Simulation summary

* gallium selenide (GaSe) (P6_3/mmc, no. 194), (11-20) slab, film thickness 3.8 Å: AM05 workfunction 4.25 eV [measured: GaSe (P-6m2): work function = 5.2 eV (ultraviolet photoemission in ultrahigh vacuum)]
* orthorhombic magnesium germanium nitride, point defect C_N (site 2 of 2), 6.25% C doping: DFT (PBEsol) calculated largest energy gap near the Fermi level 2.070 eV, calculated occupied-unoccupied gap 0.569 eV [measured: MgGeN2 (Pna21): band gap = 4.28 eV (film, optical transmittance)]
* VMo3Co4Si4 (P-43m, no. 215): DFT (PBE) magnetic moment per atom 0.15 μ_B/atom
* karrooite (MgTi2O5) (Cmcm), (001) surface, 15.2 Å film: rigid-ion Morse (force field) surface energy per unit area 1.41 J/m²